First-principles data

crystal, symmetry, system, theory, remark, result, experiment
intermetallic Rh3Cu(1 0 0), "I4/mmm, no. 139", 5.6-Å-thick slab, DFT-PBEsol, -, surface energy 2.51 J/m2, -
intermetallic Fe3Rh4Cu, "P4/mmm, no. 123", "Cd at the Cu position (CdCu), 1 out of 4", DFT-PBEsol, -, density of states within about 0.4 eV of the Fermi level 0.888 states/eV per atom; spin polarisation near the Fermi level -7.71 %; net spin moment of the cell 52.41 μB; largest spin moment on one atom 3.235 μB, -
intermetallic Sr2Au4AgSn3, "P-4m2, no. 115", "neutral Au antisite on the Sn site (AuSn) (4-fold site), pure-element reservoirs, 30-atom supercell", SevenNet-0 (machine-learned potential), -, formation energy 0.44 eV, -
orthorhombic PdSn, -, -, DFT-PBEsol, -, volume 19.0 Å³/atom, volume = 18.74 Å³/atom (diffraction)
titanium zinc nitride Ti3ZnN, "Pm-3m, no. 221", -, DFT-r2SCAN, -, density of states within about 0.4 eV of the Fermi level 0.679 states/eV per atom, -
strontium magnesium hydride SrMg2H6, "P-31m, no. 162", -, TASK, -, mean electron effective mass 0.55 m_e, -
Ba2TiSe4, I4/mmm, "(100) surface, 9.8 Å film", DFT-r2SCAN, -, surface energy 0.40 J/m2, -
calcium bismuth oxide CaBi2O6, "P-31m, no. 162", -, DFT-r2SCAN, -, lattice constant a 5.533 Å; lattice constant c 5.001 Å, -
Ni2AgIn, P-3m1, "(10-10) surface, 14.6 Å film", DFT-HSE06, doubtful: it includes the strain energy of another functional's geometry, surface energy 1.14 J/m2, -
WMoSSe3, "Pmc2_1, no. 26", -, rVV10, -, hole mass (harmonic mean over directions) 0.912 m_e; shear modulus (Hill average) 33.02 GPa; Young's modulus (Hill average) 81.67 GPa; Poisson's ratio (Hill average) 0.237, -
titanium molybdenum aluminum nitride TiMoAlN, "P6_3mc, no. 186", "vanadium at the Mo position, 1 out of 8", DFT-HSE06, -, density of states within about 0.4 eV of the Fermi level 0.426 states/eV per atom, -
Hf3Ta2S5Se5, "P3m1, no. 156", "As at the S position (AsS) (site 1 of 5), 1 out of 15", DFT-r2SCAN, -, density of states within about 0.4 eV of the Fermi level 0.300 states/eV per atom, -
ordered VCl1.5Br1.5, "P-62m, no. 189", "Mn at the vanadium position (Mn_V), 1 out of 6", DFT (LDA), -, density of states within about 0.4 eV of the Fermi level 0.651 states/eV per atom; spin polarisation near the Fermi level 79.19 %; net spin moment of the cell 13.8 μB; largest spin moment on one atom 4.027 μB, -
strontium lead sulfide Sr4PbS5, "I4/mmm, no. 139", "(1 0 0) surface plane, 8.4-Å-thick slab", GAM, -, electron affinity 2.54 eV, -
zirconium fluoride ZrF4, "I4_1/amd, no. 141", "Ta at the Zr position (TaZr), 1 out of 8", DFT-HSE06, -, calculated widest gap near the Fermi level 5.716 eV; calculated gap between filled and empty levels 2.367 eV; net spin moment of the cell 1 μB; largest spin moment on one atom 0.577 μB, -
Cs2Ca2H2Cl3F, "Fmmm, no. 69", -, DFT-r2SCAN, -, elastic Debye temperature 274.8 K, -
zinc gallium oxide Zn3GaO4, "I-42m, no. 121", "Al at the Ga position (AlGa), 1 out of 4", DFT-PBEsol, -, substitution energy -2.38 eV, -
intermetallic MgY4Zn2Al(10-10), "R-3m, no. 166", 4.4-Å-thick slab, DFT-PBEsol, -, surface energy 1.22 J/m2, -
manganese zinc fluoride MnZnF4, "P2_1/c, no. 14", "(0 1 0) surface plane, 4.8-Å-thick slab", LDA+U, not the ground state, electron affinity 4.60 eV, -
Y2MnAsO8, I-4m2, -, DFT-HSE06, -, largest spin moment on one atom 1.616 μB, -
Si3Ge2Sn, I-4m2, "(100) surface, 8.0 Å film, hydrogen-capped", DFT-HSE06, -, calculated band gap 1.34 eV, -
ruthenium cobalt nickel germanide Ru2CoNiGe4, "Cm, no. 8", "(0 1 0) surface plane, 3.7-Å-thick slab", DFT-HSE06, -, work function 4.87 eV, -
magnesium tantalum nitride Mg2TaN3, "C2/c, no. 15", "(1 1 0) surface plane, 9.9-Å-thick slab", BLYP, -, ionization energy 4.16 eV, -
AgCo3IrAl3, P4mm, -, EV93, -, density of states within about 0.4 eV of the Fermi level 0.710 states/eV per atom; spin polarisation near the Fermi level -46.62 %; largest spin moment on one atom 1.814 μB, -